Formula	Symmetry	Theory	Remark	Result	observed
USbTe	P4/nmm, #129	r2SCAN meta-GGA	-	density of states N(E) averaged over approximately E_F ± 0.2 eV 0.768 states/eV per atom; spin polarisation in the vicinity of the Fermi level 80.11 %; largest atomic spin magnetic moment 2.664 μB	ordered moment = 1.93 μB (tetragonal P4/nmm, single crystal, for U, magnetization)
intermetallic Pt3Cu3Al2	Pmmm, #47	DFT (PBEsol)	-	density of states N(E) averaged over approximately E_F ± 0.2 eV 0.234 states/eV per atom; Voigt–Reuss–Hill shear modulus 83.68 GPa; Hill-averaged Young's modulus 220.6 GPa; ν_VRH 0.318; longitudinal sound velocity v_l (polycrystalline) 4.918 km/s; v_t (polycrystal) 2.540 km/s	-
GdTiO3 (gadolinium titanium oxide)	P6_3/mmc, #194	mTASK	doubtful	density of states N(E) averaged over approximately E_F ± 0.2 eV 0.483 states/eV per atom; spin polarisation in the vicinity of the Fermi level -100 %; largest atomic spin magnetic moment 6.749 μB	-
intermetallic Fe3In	Fm-3m, #225	v2-sregTM	-	density of states N(E) averaged over approximately E_F ± 0.2 eV 1.060 states/eV per atom; avg. Fermi velocity v_F 2.673 10⁵ m/s; spin polarisation in the vicinity of the Fermi level -62.17 %; largest atomic spin magnetic moment 2.478 μB	-